Simulation summary

compound, space group, system, functional, remark, result, experiment
tetragonal Ni₂AlGe, "P4/mmm, #123", -, HISS, -, volume 12 A^3/atom, -
cubic RuGe, "Pm3̄m, #221", -, DFT-PBEsol, without LO-TO splitting, top zone-centre optical mode 168 cm^-1, -
tetragonal RuPtCuAl₃, "I4/mmm, #139", -, TM, doubtful: the cell and its end members may not have kept one structure, formation energy referenced to the P4/mmm phases of Ru₂CuAl₃ and Pt₂CuAl₃ -43.48 meV per atom, -
rhombohedral CdAl₄P₄S, "R3m, #160", -, MACE-MPA-0 (machine-learned potential), -, minimum optical phonon frequency ω_min at the Γ point (imaginary modes negative) 45.90 cm^-1, -
trigonal Pb₂GeSSe₅, "P3m1, #156", -, r²SCAN+rVV10, -, theoretical energy band gap 0.0 eV, -
tetragonal ScCuSe₂, "P4̄2₁m, #113", -, DFT-r2SCAN, doubtful, "ε_∞ (isotropic average) 10.90; n_avg (long-wavelength limit, mean over directions) 3.302", -
rhombohedral YMn₂Zn, "R3m, #160", -, DFT-PBEsol, -, density 6.624 g/cm3; mean nearest-neighbour distance 2.488 Å; a-axis lattice constant 3.909 Å; c-axis length 15.02 Å; average nearest-neighbor distance at the 6-coordinate Mn site 2.365 Å, -
YCu2Zn3, P6/mmm, -, r²SCAN+rVV10, -, ΔE_f -0.3 eV atom⁻¹, -
orthorhombic CoBiTe, "Pmn2₁, #31", -, BEEF-vdW, -, ΔE_f 0.0 eV atom⁻¹, -
cubic LaAgZnIn, "F4̄3m, #216", -, DFT-HSE06, doubtful: it includes the strain energy of another functional's geometry, ΔE_f -0.4 eV atom⁻¹, -
Zr2Pt2GaP, I-42d, -, DFT-PBEsol, -, elastic constant C13 129.9 GPa; elastic constant C33 212.3 GPa; elastic constant C44 66.44 GPa; Poisson's ratio (Hill) 0.341; v_L (polycrystal) 4.836 km s⁻¹; transverse elastic wave velocity in the polycrystal 2.375 km s⁻¹, -
cubic ScZnIn, "F4̄3m, #216", -, optB88-vdW, -, theoretical energy band gap 0.0 eV, -
monoclinic ordered Hf₀.₅Ti₀.₅Te₂, "P2/m, #10", at 6 GPa, r²SCAN+rVV10, -, volume 25 A^3/atom, -
YIn3GaN5, R3m, -, PET-OMat-S (machine-learned potential), -, bulk modulus 120 GPa, -
Mn2AlGe, I4mm, -, SevenNet-l3i5 (machine-learned potential), -, minimum optical phonon frequency ω_min at the Γ point (imaginary modes negative) 79.02 cm^-1, -
L12 ZrRh₃, "Pm3̄m, #221", -, vdW-DF3-opt2, -, volume 15 A^3/atom, volume 15.06 Å³/atom (diffraction)